At the vdW-DF-cx level, CdCoF4 (Cmmm) shows a largest spin moment on one atom of 2.667 μB. According to PBE+U, CuFeVO4 (C2221) has a largest spin moment on one atom of 3.720 μB. According to HSE03, MnTe (P63/mmc) (remark: doubtful: the result may owe much to the strain of another method's geometry) has a largest spin moment on one atom of 4.275 μB. Experimentally, it has an ordered moment of 4.62 μB (for Mn, at 2 K, by neutron diffraction, on a single crystal). At the DFT-PBE level, VS (vanadium monosulfide) (R-3m) shows a largest spin moment on one atom of 2.337 μB.